Computed values

As measured, SbOF (Pnma) has a volume of 16.62 Å³/atom (diffraction). According to r2SCAN+rVV10, SbOF in P41 has a mean atomic volume of 16.8 Å^3/atom.
At the r2SCAN+rVV10 level, RbNa$_2$Nb$_3$O$_9$ in Amm2 shows a mean atomic volume of 12.7 Å^3/atom.